With r²SCAN+rVV10, we obtain for C12H11Cl3CoN6 in P-1 (at 2 GPa) an atomic volume of 10.4 A^3/atom. Experimentally, C12H11Cl3CoN6 (P-1) at ambient pressure has a volume of 11.87 Å³/atom (100 K, diffraction).
Calculations on monoclinic Y3ScPt4Ag4 in Cm, No. 8 (under uniaxial strain of +1.2% in the [100] direction) with hybrid DFT (HSE06) yield an atomic volume of 20.0 A^3/atom.